Computed values

* C1 N1 Zr4 [I4_1md]: DFT (r2SCAN) cell volume per atom 17 Å³/atom
* La7 O48 V1 Y24 [R-3]: hybrid DFT (HSE06) cell volume per atom 15 Å³/atom
* As3 W2 [C2/m]: r2SCAN+rVV10 cell volume per atom 17 Å³/atom
* C3 V2 Zr2 [C2/m]: revTPSS cell volume per atom 12 Å³/atom
* NaIrO3 [Cmcm]: DFT (r2SCAN) cell volume per atom 11 Å³/atom
* Ba2 Cu2 Hf1 Se5 [C2/m]: hybrid DFT (HSE06) cell volume per atom 25 Å³/atom
* Er2 Li1 O16 Tl2 W4 [P1]: r2SCAN+U cell volume per atom 13 Å³/atom
* As2 Ge1 Te4 [R3m]: r2SCAN+D4 cell volume per atom 28 Å³/atom
* L10 PdZn [P4/mmm]: DFT (r2SCAN) cell volume per atom 14 Å³/atom [observed: volume = 14.06 Å³/atom (diffraction)]
* As1 La1 Te1 [Pnma]: r2SCANh cell volume per atom 29 Å³/atom [observed: volume = 28.05 Å³/atom (153 K, diffraction)]
* MnAs2O6 [P-31m]: hybrid DFT (HSE06) cell volume per atom 10 Å³/atom
* Co7Ge [Pmm2]: DFT (r2SCAN) cell volume per atom 11 Å³/atom
* Nb2 O4 Sr1 [Pbcm]: HSEsol cell volume per atom 13 Å³/atom
* wurtzite-derived Mg2PN3: hybrid DFT (HSE06) cell volume per atom 11 Å³/atom [observed: volume = 10.87 Å³/atom (diffraction)]
* As1 Ga1 S1 Zn1 [R3m]: DFT (PBEsol) cell volume per atom 21 Å³/atom
* Ga16 Ge7 N32 Po1 Zn8 [I-42m]: r2SCANh cell volume per atom 12 Å³/atom